Simulation summary

- MgPb2Zn3S6 (P4/mmm): PET-MAD-S 1.6 (machine-learned potential) average volume per atom 21.0 Å³ per atom
- rhombohedral BiAlO3: PBEsol average volume per atom 11.0 Å³ per atom
- TiMo3N4 (P-6m2), +0.75% biaxial strain parallel to (0001): PBE average volume per atom 10.1 Å³ per atom
- HfZr2Nb2N5 (Cm), ε_[010] = -1.5%, uniaxial: PBEsol average volume per atom 11.1 Å³ per atom
- C15 TiCo2: PBEsol average volume per atom 11.7 Å³ per atom; vs experiment: volume = 12.55 Å³/atom (diffraction)
- Fe2CoCu (I4/mmm): PET-OMat-S (machine-learned potential) average volume per atom 11.5 Å³ per atom
- FePtNi6 (P4/mmm), -4.5% biaxial strain parallel to (001): EAM (force field) average volume per atom 10.8 Å³ per atom
- Ca2Cu (Pnma), ε_[100] = +1.2%, uniaxial: PBE+D3(BJ) average volume per atom 29.9 Å³ per atom
- Au4InSn (C2): PBEsol average volume per atom 19.4 Å³ per atom
- Ge3Si (Cm), +3% biaxial strain in the (001) plane: LDA average volume per atom 22.1 Å³ per atom
- IrNiSi4 (R-3m), 2 GPa: PBEsol average volume per atom 14.1 Å³ per atom
- Sr2TiSnO6 (I4/m), -4.5% biaxial strain parallel to (100): MACE-MPA-0 (machine-learned potential) average volume per atom 12.2 Å³ per atom